First-principles data

The (010) face of scandium indium gallium nitride (ScInGa<sub>2</sub>N<sub>4</sub>) in C2/m, monoclinic (film thickness 6.3 Å) was studied in HSE06, where its calculated smallest direct gap equals 1.173 eV.
A sheet of Ge2AlTaO6 in R3 (2 layers) was studied in mTASK, where its calculated smallest direct gap equals 4.002 eV.
Within LAK, the F<sub>6</sub>OSn<sub>4</sub>(010) surface in P2<sub>1</sub>2<sub>1</sub>2<sub>1</sub>, orthorhombic (film thickness 10.7 Å) is found to have a calculated smallest direct gap of 3.767 eV.
Within HSE06, a 2D sheet of germanium selenide in R-3m, rhombohedral (1 ML) is found to have a calculated smallest direct gap of 3.269 eV and a hole mass (harmonic mean over directions) of 1.609 m_e. Measurements on GeSe (Pnma) find a smallest direct gap of 1.52 eV (nanostructure, 4 layers, diffuse reflectance).
Within HISS, the (10-10) surface of K2NaBi in P63/mmc (9.8 Å film) is found to have a calculated smallest direct gap of 0.301 eV.
Within r2SCAN+D3(BJ)-ATM, scandium indium gallium nitride (ScIn<sub>3</sub>GaN<sub>5</sub>) in Imm2, orthorhombic is found to have a calculated smallest direct gap of 0.787 eV.
manganese aluminum silicide (MnAlSi) in I4mm, tetragonal was studied in PBEsol, where its calculated smallest direct gap equals 0.751 eV.
lanthanum yttrium oxide in R-3, rhombohedral was studied in PBEsol, where its calculated smallest direct gap equals 4.372 eV.
Ag<sub>2</sub>AsS<sub>4</sub>Tl in I222, orthorhombic was studied in SCAN+rVV10, where its calculated smallest direct gap equals 1.093 eV.
The (100) face of scandium bismuth oxide (ScBiO<sub>3</sub>) in P2<sub>1</sub>/c, monoclinic (film thickness 13.0 Å) was studied in HSEsol+SOC, where its calculated smallest direct gap equals 3.892 eV.
Within HISS, the Pb<sub>4</sub>SeSnTe<sub>4</sub>(110) surface in I4mm, tetragonal (film thickness 12.7 Å) is found to have a calculated smallest direct gap of 1.282 eV.
the AtO<sub>6</sub>RhSr(11-20) surface in P312, trigonal (film thickness 5.4 Å) was studied in PBEsol, where its calculated smallest direct gap equals 0.604 eV.